First-principles data

crystal, symmetry, case, method, remark, result, experimental value
SnSi7C8, #160, +2% isotropic strain within the (0001) plane, PET-OMAD-S (machine-learned potential), -, volume 11.4 Å³/atom, -
Sn2Si3C5, #8, uniaxially strained by +2.4% along [010], GGA-PBE, -, volume 12.8 Å³/atom, -
TiWO5, #107, -, GGA-PBEsol, doubtful, average electron effective mass 0.37 m_0, -
HfSiC2, #160, -, HSE06@PBE, -, calculated minimum direct band gap 2.119 eV, -
HfZr, P-6m2, +1% biaxial strain in the (0001) plane, PET-MAD-S 1.6 (machine-learned potential), -, softest optical mode frequency at q = 0 (negative if unstable) 90.77 cm⁻¹, -
B5AsSb4, R3m, -, PET-OMAD-S (machine-learned potential), -, volume 17.0 Å³/atom, -
TiMoSi4, #38, -, MS2, doubtful: it includes the strain energy of another functional's geometry, formation energy from the elements -0.18 eV/atom, -
Mg4MnO5, #139, -, MACE-MPA-0 (machine-learned potential), -, softest optical mode frequency at q = 0 (negative if unstable) 123.7 cm⁻¹, -
CoFe, #123, -, GGA-PBEsol, -, volume 10.8 Å³/atom, CoFe (Pm-3m): volume = 11.66 Å³/atom (diffraction)
BIBO (BiB3O6), -, -, GGA-PBEsol, doubtful, b-axis lattice constant 5.214 Å, "a = 7.116, b = 4.993, c = 6.508 Å (monoclinic, crystal structure from earlier work, on the paper's own axes)"
RbLaAsCl, R3m, -0.5% biaxial strain in the (0001) plane, GGA-PBEsol, -, a 4.410 Å; c 23.23 Å; calculated density 4.263 g/cm^3; average nearest-neighbour interatomic distance 3.080 Å; shortest center-to-vertex distance in the As coordination polyhedron 2.885 Å; maximum distance from As to its first-shell neighbors 2.885 Å, -
ScInN2, #166, -, PET-OMAD-S (machine-learned potential), -, polycrystalline shear modulus in the Voigt-Reuss-Hill approximation 102.8 GPa; isotropic Young's modulus in the Voigt–Reuss–Hill (VRH) scheme 258.7 GPa; second-order elastic constant C11 353.4 GPa; second-order elastic constant C12 110.0 GPa; second-order elastic constant C13 87.66 GPa; second-order elastic constant C33 328.9 GPa, -